crystal & symmetry & system & theory & average volume per atom [Å³/atom] & expt. \\
\hline
Li$_{2}$RhAl & F-43m & - & SCAN & 13.1 & volume = 13.57 Å³/atom (diffraction) \\
aluminium diboride & P6/mmm & - & r²SCAN & 8.4 & - \\
WRuGe$_{2}$ & Fm-3m & - & PET-MAD-S 1.6 (machine-learned potential) & 14.3 & - \\
ordered AlP$_{0.5}$As$_{0.5}$ & P-4m2 & +2% biaxial strain in the (001) plane & GGA-PBE & 22.7 & - \\